BaSbAsO₆ (P312) was studied in evGW0@r2SCAN, where its calculated band gap equals 5.91 eV.
Within MACE-MPA-0 (machine-learned potential), W5TiN6 (P3m1) is found to have a shear modulus (Hill average) of 56.14 GPa, a Young's modulus (Hill average) of 153.0 GPa, an elastic constant C11 of 332.1 GPa, an elastic constant C12 of 196.3 GPa, an elastic constant C13 of 140.0 GPa and an elastic constant C33 of 181.8 GPa.
HfZrRuNi (P4mm) was studied in RPA@r2SCAN (remark: doubtful: it includes the strain energy of another functional's geometry), where its energy of formation equals -0.53 eV per atom.
Within r2SCAN-L, Mn₃Al (P4/mmm) is found to have a density of states within about 0.2 eV of the Fermi level of 1.075 states/eV per atom and a mean Fermi velocity of 2.057 10⁵ m/s.
Within optPBE-vdW, C₆H₄BrNO (P2₁) (pressure: 2 GPa) is found to have a volume of 10.7 Å³ per atom. Measurements on C6H4BrNO (P21) at ambient pressure find a volume of 11.84 Å³/atom (100 K, diffraction).
C₂H₂N₂S₂ (Pbca) (pressure: 1.5 GPa) was studied in evGW0@r2SCAN, where its calculated band gap equals 5.12 eV.
Within DFT (PBEsol), Fe₂CuPdTe₈ (C2/m) is found to have an energy of formation of -0.17 eV per atom.
Sr6AlInO2 (Fm-3m) (-1.5% biaxial strain in the (001) plane) was studied in r2SCAN meta-GGA, where its density of states within about 0.2 eV of the Fermi level equals 0.815 states/eV per atom, its energy relative to the unstrained cell equals 1.759 meV/atom and its mean in-plane stress, positive in tension equals -0.739 GPa.
ScCu₃P₂ (P3̄m1) was studied in PET-OMat-S (machine-learned potential), where its elastic constant C11 equals 215.6 GPa, its elastic constant C12 equals 117.7 GPa, its elastic constant C13 equals 74.62 GPa, its elastic constant C33 equals 130.3 GPa and its elastic constant C44 equals 19.72 GPa.
CrSO4 (C2/c) was studied in LC-ωPBE, where its onset of strong absorption (10 per μm) equals 11.13 eV, its reflectance at 589 nm equals 3.620 %, its refractive index at 589 nm equals 1.470, its extinction coefficient at 589 nm equals 0.000, its refractive index at 193 nm equals 1.515 and its extinction coefficient at 193 nm equals 0.000.
RuPt (Pm3̄m) was studied in r2SCAN meta-GGA (remark: doubtful: the cell is unstable against strain in DFT), where its elastic constant C11 equals 156.0 GPa, its elastic constant C12 equals 345.9 GPa and its elastic constant C44 equals 195.3 GPa.
Within r2SCAN meta-GGA, La₂Pt₃ZnSn₄ (P4̄m2) ((001) biaxial strain, ε = +3%) (remark: doubtful) is found to have an energy relative to the unstrained cell of 11.44 meV/atom.
Within r2SCAN meta-GGA, IrPt₂Al₄ (C2/m) is found to have a density of states within about 0.2 eV of the Fermi level of 0.305 states/eV per atom.
ordered YTe₀.₅S₀.₅ (P6₃/mmc) was studied in DFT (PBEsol), where its volume equals 23.9 Å³ per atom.
HfZr₅Ti₄Mn₆ (Amm2) was studied in DFT (PBE), where its largest spin moment on one atom equals 1.450 μB.
Within HSE06 hybrid DFT, PdTe₆Br₂ (P1̄) is found to have a calculated band gap of 0.00 eV.
MnAu5Ag2 (I4/mmm) was studied in PBEsol+DMFT, where its largest lasting moment of a d shell in the paramagnet equals 3.906 μB and its largest instantaneous moment of a d shell equals 3.985 μB.
Within HSE06+D3, InSe (C2/m) ((100) biaxial strain, ε = -0.5%) (remark: doubtful: the k-points may have missed a band edge, or a crossing of bands) is found to have a calculated band gap of 1.98 eV. When unstrained InSe (layered) is measured, the band gap is 1.29 eV (indirect).
CdZnGeSe₄ (I4̄) ((001) biaxial strain, ε = -4.5%) was studied in PBEsol+D3 (remark: doubtful), where its hole mass (harmonic mean over directions) equals 0.720 m_e.
ScInSi₂O₇ (Imma) was studied in r2SCAN meta-GGA, where its mean electron mass equals 0.49 electron masses.
Ti₆CO₂ (P3̄1m) was studied in r2SCAN meta-GGA, where its energy of formation equals -1.56 eV per atom.
Within PET-OMat-S+D3(BJ) (machine-learned potential), LiTaI₆ (C2/m) is found to have an energy of formation of -0.92 eV per atom.
Cs2CuAuCl2Br4 (I4/mmm) was studied in DFT (PBEsol), where its energy of formation equals -1.11 eV per atom.
Within MS2, IrPtNi₄Al₆ (I4mm) is found to have a density of states within about 0.4 eV of the Fermi level of 0.426 states/eV per atom.